Computed values

1. NiSi2 in Fm-3m, -1% uniaxial strain along [001]: GFN1-xTB (tight binding) volume per atom 15.0 Å3/atom [expt.: unstrained NiSi2 (Fm-3m): volume = 13.17 Å³/atom (diffraction)]
2. In3Ga3AlSb7 in R3m, -3% uniaxial strain along [0001]: CHGNet 0.3.0 (machine-learned potential) strain energy per atom 1.579 meV per atom, uniaxial normal stress (compression negative) -0.496 GPa
3. AlZr₂NbO₈ in No. 82, -3% uniaxial strain along [001]: DFT-r2SCAN (remark: doubtful) harmonic mean of the directional hole effective masses 1.308 m_e
4. InAlAsSb in P3m1, +1.5% biaxial strain in the (10-10) plane: DFT-PBEsol volume per atom 29.1 Å3/atom
5. InVTe₃ in No. 156, +1% biaxial strain in the (0001) plane: DFT (LDA) magnetic moment 0.40 μB per atom
6. Pt₃Cd₃Ge₂ in No. 25: SCAN (remark: doubtful) density of electronic states g(E) within roughly 0.2 eV on either side of the Fermi level 0.292 states/eV per atom
7. BP in No. 187: DFT (LDA) K0 74 GPa [expt.: BP (diamond-like, F-43m): bulk modulus = 174 GPa]
8. VNbO₄ in No. 113, -2.4% biaxial strain in the (110) plane, other dimensions held: DFT-PBEsol average nearest-neighbor distance ⟨dNN⟩ 1.927 Å, min. Nb–1NN distance 1.937 Å, distance from niobium to the furthest atom in its first coordination sphere 2.028 Å
9. TaHf₅CN₅ in No. 156: DFT-r2SCAN enthalpy of formation -1.63 eV per atom
10. AlB₅N₆ in No. 187: PET-OMAD-S+D3(BJ) (machine-learned potential) volume per atom 10.1 Å3/atom
11. SnReS₄ in No. 187: PBE+D3(BJ) volume per atom 19.6 Å3/atom
12. GaAl₄As₄Sb in No. 160, -1.6% biaxial strain in the (0001) plane: CHGNet 0.3.0 (machine-learned potential) volume per atom 24.4 Å3/atom
13. AuCu₂Sn₃ in No. 8, +1.5% biaxial strain in the (001) plane: MACE-MPA-0 (machine-learned potential) strain energy per atom 2.398 meV per atom, average of the two in-plane principal stresses (tension taken as positive) 1.194 GPa
14. ordered In₀.₅Ga₀.₅Se in No. 186, -1% biaxial strain in the (0001) plane: PBE+D3(BJ) strain along the (0001) plane normal 0.561 %
15. NiGa₄ in No. 139: DFT-PBE volume per atom 17.5 Å3/atom
16. PtCo2Ni in P4/mmm: MACE-MPA-0 (machine-learned potential) volume per atom 12.3 Å3/atom